orthorhombic Ca₂AgGe₃ in #69 by DFT (r2SCAN) -> Vzz(Ag) 11.0 ×10²¹ V/m², electric field gradient asymmetry η at the silver nucleus 0.04
monoclinic Cs₂LaBiS₄ in #10 by hybrid DFT (HSE06) -> calculated energy band gap 2.57 eV
RbAg2AsO4 in I-42m by DFT (r2SCAN) -> electron effective mass in the ab plane 0.32 mₑ, effective mass of electrons along the crystallographic c axis 0.36 mₑ
CuSiO3 in Pmma by hybrid DFT (HSE06) -> calculated energy band gap 4.32 eV [experiment: CuSiO3 (dehydrated dioptase, R-3): band gap = 3.52 eV (powder, 300 K, UV-VIS reflectance)]
tetragonal CaNiCuGe₂ in #119 by DFT (r2SCAN) -> shortest Cu–Ge bond length 2.38 Å, shortest Ni–Ge bond length 2.38 Å, shortest Ca–Ge bond length 3.17 Å
orthorhombic Ce₂PuN₃ in #71 by DFT (r2SCAN) -> shortest Pu–N bond length 2.50 Å, shortest Ce–N bond length 2.51 Å
rhombohedral Rb₃NaIrO₆ in #167 by hybrid DFT (HSE06) -> highest Ir on-site moment magnitude within atom-centered spheres 0.46 μB, highest O on-site moment magnitude within atom-centered spheres 0.34 μB
tetragonal HfTi₂Al₅ in #139 by DFT (r2SCAN) -> average partial charge on hafnium by Bader partitioning 0.71 e, average partial charge on titanium by Bader partitioning 0.76 e, average partial charge on aluminum by Bader partitioning -0.45 e
triclinic RbFeHfTe₃ in #2 by r2SCAN+rVV10 -> net magnetization 0.00 Bohr magnetons per atom
trigonal Rb₂KBi₂Cl₉ in #150 by r2SCAN+rVV10 -> splitting of the top two valence bands 0.83 eV
orthorhombic PrLuSe₃ in #63 by r2SCAN+rVV10 -> splitting of the top two valence bands 0.21 eV
trigonal CsBiTeO₆ in #149 by r2SCAN shifted to the HSE06 gap -> ordinary refractive index at 589 nm 1.92, index of refraction along c at a wavelength of 589 nm 1.81
triclinic Rb₂UO₂Cl₄·2H₂O in #2 by r2SCAN shifted to the HSE06 gap + SOC -> long-wavelength limit of the optical refractive index n∞ 1.63, optical dielectric constant 2.65, RI at 589 nm 1.65, optical anisotropy Δn in the long-wavelength limit 0.019, birefringence (λ = 589 nm) 0.030, V-number 34
orthorhombic LaCrOS₂ in #62 by DFT (r2SCAN) -> calculated logarithmic volume derivative of the minimum direct bandgap 3.66 eV, d ln μ/d ln V of the magnetic moment μ 0.30, B 97.1 GPa
tetragonal La₂YFeBi in #123 by r2SCAN+rVV10 -> Vzz(Fe) -9.81 ×10²¹ V/m², electric field gradient asymmetry η at the iron nucleus 0.00, Vzz(Bi) 1.17 ×10²¹ V/m², electric field gradient asymmetry η at the bismuth nucleus 0.00, Bi quadrupolar coupling magnitude 11.9 MHz, highest ν_NQR(Bi) 1.98 MHz
monoclinic Ti₄Mo₂Al₃ in #12 by DFT (r2SCAN) -> shortest Ti–Mo bond length 2.56 Å, shortest Mo–Al bond length 2.73 Å
cubic Mg₃Ni₂₀P₆ in #225 by DFT (r2SCAN) (remark: metallic, and in good metals electrons carry most of the heat) -> K/G 2.60, vl 6.32 km/s, transverse sound velocity 3.19 km/s, average speed of sound 3.57 km/s, TD 472 K, glass limit of κ_lat 1.4 W/m·K
Ba3Ga2As4 in C2/m by r2SCAN+rVV10 -> average Bader volume of Ba 28.5 Å3, average Bader volume of Ga 17.8 Å3, average Bader volume of As 35.1 Å3
Sr2ZnGe3 in P63/mmc by DFT (r2SCAN) -> real part of the dielectric function at 633 nm 15, absorptive part ε2 of the complex permittivity for 633 nm light 19
monoclinic BaTeF₆ in #14 by DFT (r2SCAN) -> volume per atom 15.8 A^3/atom [experiment: BaTeF6 (Fdd2): volume = 16.11 Å³/atom (diffraction)]
CaCrGe2O6 in P21/c by r2SCAN+U -> maximum sphere-projected spin moment 3.06 μB, total energy of the lowest non-AM ordering minus that of the lowest AM ordering -1.7 meV per magnetic atom
hexagonal KNiCl₃ in #185 by r2SCAN+U -> K/G 2.31, vl 3.44 km/s, transverse sound velocity 1.80 km/s, average speed of sound 2.02 km/s, TD 208 K, glass limit of κ_lat 0.47 W/m·K
triclinic Zn₂MnSbO₆ in #1, 121Sb Mössbauer spectrum by DFT (r2SCAN) -> Sb IS vs. InSb 7.67 mm/s, Mössbauer quadrupole coupling of antimony 3.91 mm/s, Vzz(Sb) -8.92 ×10²¹ V/m², electric field gradient asymmetry η at the antimony nucleus 0.11
Sr3Pd3Ga8 in Immm by DFT (r2SCAN) -> worst-axis resistivity scaling figure of merit ρ0 × λ 32.3 ×10⁻¹⁶ Ω m²
tetragonal Ti₅CrSb₂ in #140 by DFT (r2SCAN) -> shortest Cr–Cr bond length 2.58 Å, shortest Ti–Ti bond length 2.58 Å, shortest Ti–Cr bond length 2.65 Å, shortest Ti–Sb bond length 2.74 Å
HfRuIr2 in P4/mmm by DFT (r2SCAN) -> shortest Hf–Ir bond length 2.78 Å, shortest Ru–Ir bond length 2.78 Å
monoclinic Ba₂Sn₃Ge₂ in #12 by DFT (r2SCAN) -> total DOS at the Fermi energy calculated with SOC 0.30 per eV per atom
RuI3 in R-3 by r2SCAN+rVV10 -> volume per atom 32.6 A^3/atom
monoclinic CrMn₃As₄ in #10 by DFT (r2SCAN) -> magnetization 1.20 T, electron spin polarisation at εF 24 %
Hf2WIn in P4/mmm by DFT (r2SCAN) -> number of electrons in occupied 5p states per In atom 2.4, centroid of the occupied In 5p PDOS (EF = 0) -2.74 eV
rhombohedral Sr₃SbO₆ in #148 by DFT (r2SCAN) -> O-site μ_spin magnitude (incl. SOC) 0.16 μB, net spin moment with SOC 1.00 μB per formula unit
monoclinic ordered Cs₀.₅Rb₀.₅BiO₂ in #5 by DFT (r2SCAN) -> hole effective mass at 18° from the c axis 1.1 mₑ, hole effective mass along the b axis 4.3 mₑ, hole effective mass at 18° from the normal to the bc plane 9.4 mₑ